Computed values

Within the RPA on formation and cohesion (on r²SCAN's orbitals), Mg₂BaSe₃ (space group Immm) is found to have an atomisation energy per atom within the random phase approximation (RPA) of 3.72 eV/atom and an ACFDT-RPA formation energy of -1.78 eV/atom. Ag₂Pd (space group P3̄m1) was studied in the RPA on formation and cohesion (on r²SCAN's orbitals), where its atomisation energy per atom within the random phase approximation (RPA) equals 3.05 eV/atom and its ACFDT-RPA formation energy equals -0.03 eV/atom. Within the RPA on formation and cohesion (on r²SCAN's orbitals), alpha-TaBiO₄ is found to have an atomisation energy per atom within the random phase approximation (RPA) of 5.79 eV/atom and an ACFDT-RPA formation energy of -2.39 eV/atom. Within the RPA on formation and cohesion (on r²SCAN's orbitals), α-Ga₄GeO₈ is found to have an atomisation energy per atom within the random phase approximation (RPA) of 4.73 eV/atom and an ACFDT-RPA formation energy of -2.08 eV/atom. Within the RPA on formation and cohesion (on r²SCAN's orbitals), beta-Si₃N₄ (space group P6₃/m) is found to have an atomisation energy per atom within the random phase approximation (RPA) of 5.84 eV/atom and an ACFDT-RPA formation energy of -1.20 eV/atom. Experiment gives Si3N4 (P63/m) a formation enthalpy of -828 kJ/mol (powder, 298.15 K, fluorine combustion calorimetry). Experiment gives Si3N4 (hexagonal) a cohesive energy of 5.93 eV per atom (atomization energy from thermochemical data at 298 K). Within the RPA on formation and cohesion (on r²SCAN's orbitals), Sn₅Ir₆B₂ (space group P6̄2m) is found to have an atomisation energy per atom within the random phase approximation (RPA) of 5.81 eV/atom. Within the RPA on formation and cohesion (on r²SCAN's orbitals), matlockite-type BaBrF is found to have an atomisation energy per atom within the random phase approximation (RPA) of 4.65 eV/atom and an ACFDT-RPA formation energy of -3.42 eV/atom. Al₂MgTe₄ (space group I4̄) was studied in the RPA on formation and cohesion (on r²SCAN's orbitals), where its atomisation energy per atom within the random phase approximation (RPA) equals 3.17 eV/atom and its ACFDT-RPA formation energy equals -0.78 eV/atom.